Simulation summary

Formula	Symmetry	Functional	Remark	Average volume per atom [A^3/atom]	expt.
tetragonal lead titanate	P4mm, No. 99	HSE06 hybrid DFT	doubtful: it relaxed to a cell whose proportions differ from the given one's by over 8%	14	volume 12.67 Å³/atom (158 K, diffraction)